Calculated properties

HSE06 gives wurtzite Al₀.₆₇Sc₀.₃₃N:Zn (18.8% of cation sites) with compensating N vacancies (6.25% of N sites) (stress-free, one quasi-random Al23Sc16Zn9N45 cell) (remark: not checked against measurements) a lattice parameter a of 3.340 Å and a lattice constant c of 4.977 Å.

r2SCAN gives Zn-Zr codoped zincblende AlN with 25% and 25% of the cations replaced, respectively (stress-free, one quasi-random Al24Zn12Zr12N48 cell) (remark: not checked against measurements) a lattice parameter a of 4.579 Å.

r2SCAN predicts that Pt2Mo-type VNi₂ (axes a < b < c) has a lattice parameter a of 2.502 Å, a lattice parameter b of 3.533 Å and a lattice parameter c of 7.534 Å. Experiment gives VNi2 (Immm) a = 2.559, b = 3.549, c = 7.641 Å (diffraction, on the paper's own axes).

r2SCAN gives B3-type ZnO with Be at 25% cation-site occupancy (stress-free, one quasi-random Zn36Be12O48 cell) (remark: not checked against measurements) a lattice parameter a of 4.356 Å.

r2SCAN gives Ga-doped layered hexagonal Al₀.₇₅Sc₀.₂₅N (8.33% of cation sites, layers held flat) (clamped to the wurtzite phase's (0001) plane at +1% biaxial strain, one quasi-random Al32Sc12Ga4N48 cell) (remark: not checked against measurements) a lattice parameter a of 3.259 Å and a lattice constant c of 4.477 Å.

PBEsol predicts that ytterbium-doped AlN, rocksalt phase, doping level 8.33% of cation sites (stress-free, one quasi-random Al44Yb4N48 cell) (remark: not checked against measurements) has a lattice parameter a of 4.127 Å.

LDA predicts that polar orthorhombic (Pca21) ZrO2 with Ba on 6.25% of the cation sites and compensating vacancies on 3.12% of the O sites ((001) film at 0% biaxial strain, one quasi-random Zr30Ba2O62 cell) (remark: not checked against measurements) has a lattice parameter a of 5.254 Å, a lattice constant b of 5.012 Å and a lattice constant c of 5.087 Å.

LDA predicts that zinc blende Al0.67Sc0.33N with Si on 12.5% of the cation sites and compensating vacancies on 4.17% of the cation sites (stress-free, one quasi-random Al24Sc16Si6N48 cell) (remark: not checked against measurements) has a lattice parameter a of 4.478 Å.

r2SCAN+rVV10 gives perovskite BaCeO3 (stress-free, space group Pnma, pseudocubic axes a ≤ b ≤ c) a lattice parameter a of 4.386 Å, a lattice parameter b of 4.402 Å, a lattice parameter c of 4.402 Å and a V_cell/Z of 85.01 Å³.

LDA gives indium-doped wurtzite AlN (33.3% of cation sites) ((0001) film at -1% biaxial strain, one quasi-random Al32In16N48 cell) (remark: not checked against measurements) a lattice parameter a of 3.187 Å and a lattice constant c of 5.229 Å.

r2SCAN gives LiRuSn₄ (space group I4/mcm, #140) a lattice parameter a of 6.669 Å and a lattice parameter c of 11.174 Å. Experiment gives it a = 6.626, c = 11.17 Å (diffraction).

r2SCAN+rVV10 predicts that polar Pca2₁ ZrO₂ containing Be on 3.12% of cation sites together with compensating O-site vacancies on 1.56% of O sites ((001) film at +2% biaxial strain, one quasi-random Zr31BeO63 cell) (remark: not checked against measurements) has a lattice parameter a of 5.375 Å, a lattice constant b of 5.179 Å and a lattice constant c of 5.019 Å.